DFT results

Q: What does DFT (PBE) give for monoclinic B2 Mn5 Zn5 (C2, no. 5)?
A: The average volume per atom is 12.5 Å^3/atom.

Task: estimate the DFT (PBEsol) result for cubic Na2 S1 (Fm-3m, no. 225) (at 4 GPa).
Answer: average volume per atom 20.6 Å^3/atom
In the lab, Na2 S1 (Fm-3m) at ambient pressure shows a volume of 23.39 Å³/atom (diffraction).

Q: What does DFT-LDA give for hexagonal Te1 Zn1 (P6_422, no. 181)?
A: The average volume per atom is 24.7 Å^3/atom.
In experiments on Te1 Zn1 (F-43m), the volume is 28.08 Å³/atom (diffraction).

Q: What does DFT (PBE) give for PbGe (P-3m1)?
A: The average volume per atom is 30.7 Å^3/atom.

Task: estimate the PET-OMAD-S (machine-learned potential) result for CuSbS2 (R-3m).
Answer: average volume per atom 18.0 Å^3/atom
In the lab, CuSbS2 (Pnma) shows a volume of 20.69 Å³/atom (diffraction).

Q: What does PBE+D3 give for triclinic F10 P1 Sb1 (P-1, no. 2)?
A: The average volume per atom is 14.5 Å^3/atom.

Task: estimate the DFT (PBEsol) result for YRe2SiC (Cmcm) (-0.75% uniaxial strain along [100]).
Answer: average volume per atom 15.2 Å^3/atom

Q: What does DFT (PBEsol) give for monoclinic Ge1 N4 Si2 (Pm, no. 6) (+3% uniaxial strain parallel to [100])?
A: The average volume per atom is 11.2 Å^3/atom.